LiSbS2 (R-3): theory against experiment

### Lattice constant c
| source | value | notes |
|---|---|---|
| r²SCAN | 9.395 Å | calculated |
| experiment | 9.207 Å | experimental cell quoted from the ICSD |

### Lattice constant a
| source | value | notes |
|---|---|---|
| r²SCAN | 14.02 Å | calculated |
| experiment | 13.902 Å | experimental cell quoted from the ICSD |